formula; symmetry; expt.; method; volume [Å³ per atom]
A15 Cr3Rh; Pm-3n; -; MACE-MPA-0 (machine-learned potential); 12.5
GdTaO4; P2/c; volume = 12.61 Å³/atom (diffraction); MACE-MPA-0 (machine-learned potential); 13.0